- GaAl5P5As (P3m1): LDA (remark: doubtful: it includes the strain energy of another functional's geometry) ΔH_f -0.54 eV/atom
- TiSe2 (R-3m): rev-vdW-DF2 average volume per atom 21.8 Å3/atom; vs measured: TiSe2 (P-3m1): volume 21.60 Å³/atom (diffraction)
- Co2FeSi (Fm-3m), +5.4% shear strain between [001] and [110]: PBEsol+SOC (remark: doubtful: the average over energy may be far from the value at the Fermi level itself, and can even change the other way) N(E) within ~0.2 eV of E_F 1.155 states/eV per atom
- RbCs3Se2 (P-4m2): GGA-PBEsol θ_D from the mean sound velocity 112.2 K
- CuCa2GaTe4 (I-42m): vdW-DF-cx electron effective mass 0.17 mₑ
- manganese selenide (P6_3/mmc), udud magnetic order: LDA magnetic moment per atom 0.00 μB per atom
- Al6Ba4O12Te (I-43m): HSE theoretical band gap E_g 3.74 eV
- CuZn3Ru4V4 (I4mm): LDA theoretical band gap E_g 0.00 eV
- scheelite-type YVO4 (I41/a), at 3 GPa: HSE06+BSE ground-state direct-exciton binding energy 1.006 eV, lowest bright exciton energy 3.846 eV, RI at 589 nm (incl. excitons) 2.264; vs measured: YVO4 (zircon type, I41/amd) at ambient pressure: refractive index 1.98 (at 589 nm, synthetic)
- Ti2Si (Cmcm), same cell size and shape as Ti2Ga: MGGAC N(E) within ~0.2 eV of E_F 0.804 states/eV per atom
- iron arsenide (I4_1md): HSE highest spin moment of any atom 3.080 μ_B; vs measured: FeAs (MnP type, Pnma): ordered moment 0.5 μB (for Fe, double-helical spin order)
- In2CoSc3 (P4/mmm), under 15 GPa pressure: LDA (remark: doubtful: the cells may be in different spin or electronic states, so their differences needn't come from the stated change) magnetic moment per atom 0.03 μB per atom
- Al5N3As2 (C2): GGA-PBEsol (remark: doubtful) static ε_r 13.2
- WAs (Pnma), +1% (001) biaxial strain: HSE theoretical band gap E_g 0.00 eV
- VPt4Ge3 (I4/mmm): GGA-PBEsol magnetic moment per atom 0.17 μB per atom
- Sn3HfS8 (P3m1): rev-vdW-DF2 average volume per atom 22.9 Å3/atom
- Gd2CuO4 (I4/mmm): PBEsol+DMFT largest screened d-shell local moment in the paramagnetic phase 0.203 μ_B, largest instantaneous d-shell moment m_inst 0.783 μ_B, effective mass enhancement 1.873
- PdNiNb (Pmmn): HSE N(E) within ~0.4 eV of E_F 0.474 states/eV per atom
- Hf4TiS5Se5 (P3m1): r²SCANh theoretical band gap E_g 0.86 eV
- In2Ni12VNb (I4/mmm): r²SCAN unit-cell parameter a 5.154 Å, lattice constant c 14.49 Å, ρ 9.301 g/cm3, mean nearest-neighbour distance 2.501 Å
- AuCa2P (R3m): HSE ρ 4.639 g/cm3, mean nearest-neighbour distance 2.926 Å, unit-cell parameter a 4.228 Å, lattice constant c 21.37 Å, mean bond length between the Ca site and its 6 nearest neighbours 3.035 Å
- Sr2FeCrSe6 (Fm-3m): GGA-PBEsol average volume per atom 22.9 Å3/atom
- AlCr2YO6 (R3): GGA-PBEsol bulk modulus K 202 GPa
- SnCa3F2 (Cmcm), under 1.5 GPa pressure: HSE (remark: doubtful) electron effective mass 0.54 mₑ
- Rb2GeBr4 (I4/mmm), same cell size and shape as Cs2GeBr4: GGA-PBEsol arithmetic mean of the Voigt and Reuss shear moduli 7.26 GPa, E_Hill 18.20 GPa, single-crystal elastic constant C11 38.13 GPa, single-crystal elastic constant C12 3.25 GPa, single-crystal elastic constant C13 4.32 GPa
- Pd2Co (C2/m), moments aligned ferromagnetically: r²SCAN theoretical band gap E_g 0.00 eV
- CuAg7 (P4/mmm): r²SCAN average volume per atom 16.6 Å3/atom
- PuRh3 (Pm-3m): r²SCAN+SOC N(E) within ~0.2 eV of E_F 2.673 states/eV per atom, mean Fermi speed 1.232 10⁵ m/s
- ZnMnGe (P4/nmm): WC (remark: not the ground state) N(E) within ~0.2 eV of E_F 0.559 states/eV per atom, spin polarization P close to the Fermi level -22.46 %, highest spin moment of any atom 2.106 μ_B
- Li2Ga2Se3Te (C2), on the lattice of Li2Ga2S3Te: GGA-PBEsol mean nearest-neighbour distance 2.396 Å, mean bond length between the Se site and its 4 nearest neighbours 2.384 Å
- Co2NbGe (Fm-3m): SCAN ΔH_f -0.29 eV/atom
- InTa2Se2S2 (Imm2): PET-OMat-S (machine-learned potential) average volume per atom 23.4 Å3/atom